Calculated properties

Calculations on cubic K₂SnBr₆ [Fm-3m] with GLLB-SC yield a computed electronic band gap of 2.69 eV. With rev-vdW-DF2, we obtain for Cd1 Cl2 [R-3m] a computed electronic band gap of 3.27 eV. Measurements on it find a band gap of 6.4 eV (single crystal, near-normal-incidence reflectance). With GW (G0W0@PBE), we obtain for Hf1 O4 Si1 [I-4m2] (+0.75% equibiaxial strain in (001)) a computed electronic band gap of 6.27 eV. In the lab, unstrained Hf1 O4 Si1 (amorphous) shows a band gap of 6.0 eV. Calculations on wurtzite ZnSe [P63mc] with HSE03 yield a computed electronic band gap of 2.35 eV. In the lab, it shows a band gap of 2.8 eV (wurtzite, 0 K, direct). Calculations on ordered Al₁.₅Ga₀.₅S₃ [R3] with GW (G0W0@PBE) yield a computed electronic band gap of 2.79 eV. Calculations on fcc Ir [Fm-3m] (+1.5% biaxial strain in the (111) plane) with PBE yield a computed electronic band gap of 0.00 eV. In experiments on unstrained Ir (fcc, Fm-3m), the band gap is 0 eV (a metal, no gap). Calculations on ordered TiS₀.₂SeTe₀.₈ [P3m1] with r2SCAN+rVV10 yield a computed electronic band gap of 0.00 eV. With HSE06@PBE, we obtain for Al1 B2 P3 [Cmcm] a computed electronic band gap of 0.99 eV. Calculations on Ca1 Co2 Mn2 Zr1 [Imm2] (+2% equibiaxial strain in (001)) with r2SCAN (remark: doubtful: it relaxed to a cell whose proportions differ from the given one's by over 8%) yield a computed electronic band gap of 0.00 eV. Calculations on Al3PAs2 [P3m1] with GW (G0W0@PBE) yield a computed electronic band gap of 1.97 eV. Calculations on Cr1 Hf1 Sb2 [P-3m1] with r2SCAN (remark: not the ground state) yield a computed electronic band gap of 0.00 eV. With AM05, we obtain for cubic BaZrO₃ (-1.5% equibiaxial strain in (001)) a computed electronic band gap of 3.04 eV. Experimentally, unstrained BaZrO3 (perovskite, Pm-3m) has a band gap of 5.0 eV (powder, optical spectroscopy).